{"formula": "zavaritskite (BiOF)", "sg": "P4/nmm", "xc": "DFT-r2SCAN", "bulk modulus [GPa]": 101}
{"formula": "YTi2Pt9", "sg": "P4/mmm, tetragonal", "xc": "DFT-r2SCAN", "bulk modulus [GPa]": 229}
{"formula": "BeCdGe2P4", "sg": "I-4, tetragonal", "xc": "DFT-r2SCAN", "bulk modulus [GPa]": 82}
{"formula": "CaTi2Ir3", "sg": "P4/mmm, tetragonal", "xc": "DFT-r2SCAN", "bulk modulus [GPa]": 154}
{"formula": "CaLaPt2", "sg": "Amm2", "xc": "DFT-r2SCAN", "bulk modulus [GPa]": 80}
{"formula": "bradaczekite (NaCu4(AsO4)3)", "xc": "DFT-r2SCAN", "bulk modulus [GPa]": 84}
{"formula": "Ba4Nb3VO12", "sg": "Im-3m, cubic", "xc": "r2SCAN+U", "bulk modulus [GPa]": 159}
{"formula": "Ag2BiV3S6", "sg": "P-62m, hexagonal", "xc": "DFT-r2SCAN", "bulk modulus [GPa]": 66}
{"formula": "CaNiAl6", "sg": "P4/mmm", "xc": "DFT-r2SCAN", "bulk modulus [GPa]": 82}
{"formula": "BaMnSnF6", "sg": "P3, trigonal", "xc": "r2SCAN+U", "bulk modulus [GPa]": 50}
{"formula": "ZnMnF6", "sg": "R-3, rhombohedral", "xc": "r2SCAN+U", "bulk modulus [GPa]": 36}
{"formula": "Pd5Ag2Au5", "sg": "C2/m, monoclinic", "xc": "DFT-r2SCAN", "bulk modulus [GPa]": 156}
{"formula": "CaLa3Se4", "sg": "Cmmm, orthorhombic", "xc": "r2SCAN+rVV10", "bulk modulus [GPa]": 70}
{"formula": "Fe3Ni7", "sg": "C2/m, monoclinic", "xc": "DFT-r2SCAN", "bulk modulus [GPa]": 206}
{"formula": "PtInGe", "sg": "R-3m, rhombohedral", "xc": "DFT-r2SCAN", "bulk modulus [GPa]": 114}
{"formula": "Sr4Rh2HfO9", "sg": "P321, trigonal", "xc": "DFT-r2SCAN", "bulk modulus [GPa]": 112}
{"formula": "MgAg4Al3", "sg": "C2/m", "xc": "DFT-r2SCAN", "bulk modulus [GPa]": 88}
{"formula": "Y2MgZn3Ga4", "sg": "P-4m2, tetragonal", "xc": "DFT-r2SCAN", "bulk modulus [GPa]": 80}
{"formula": "MgPtSn2", "sg": "Cmcm", "xc": "DFT-r2SCAN", "bulk modulus [GPa]": 88}
{"formula": "magnesium selenide (MgSe)", "sg": "P6_3/m, hexagonal", "lab value": "MgSe (Fm-3m): bulk modulus 62.8 GPa (powder, energy-dispersive X-ray diffraction under pressure)", "xc": "r2SCAN+rVV10", "bulk modulus [GPa]": 37}
{"formula": "Zn3P2S8", "sg": "P-4n2, tetragonal", "xc": "DFT-r2SCAN", "bulk modulus [GPa]": 41}
{"formula": "CaNiGa6", "sg": "P4/mmm", "xc": "DFT-r2SCAN", "bulk modulus [GPa]": 79}
{"formula": "Sr2Ga2SiO7", "sg": "P21", "xc": "DFT-r2SCAN", "bulk modulus [GPa]": 99}
{"formula": "MgHgSe2", "sg": "P3m1", "xc": "r2SCAN+rVV10", "bulk modulus [GPa]": 51}